DFT results

crystal & symmetry & case & theory & remark & result & observed \\
\hline
chromium(II) selenide & P6$_{3}$/mmc & - & GGA-PBEsol & not the ground state & volume per atom 16.9 A^3/atom & volume 17.97 Å³/atom (diffraction) \\
K1 Rb1 Se1 & P4$_{2}$/mmc & - & r²SCAN & - & density ρ 2.759 g cm⁻³; average nearest-neighbor distance ⟨d$_{NN}$⟩ 3.414 angstrom; unit-cell parameter a 5.577 angstrom; c-axis length 7.877 angstrom; average Se-site bond length (8 nearest neighbors) 3.414 angstrom & - \\
Ga2PN & P4/mmm & +1.2% biaxial strain in the (001) plane & OFR2 & - & electronic density of states near the Fermi level (within about 0.2 eV) 0.453 states/eV per atom; average v$_{F}$ 5.155 10⁵ m/s; strain energy 2.864 meV per atom; mean in-plane normal stress in the tension-positive convention 2.998 GPa & - \\
Cd4ZnS5 & R3m & - & r²SCAN & - & unit-cell parameter a 4.078 angstrom; c-axis length 50.37 angstrom; density ρ 4.637 g cm⁻³; average nearest-neighbor distance ⟨d$_{NN}$⟩ 2.479 angstrom & - \\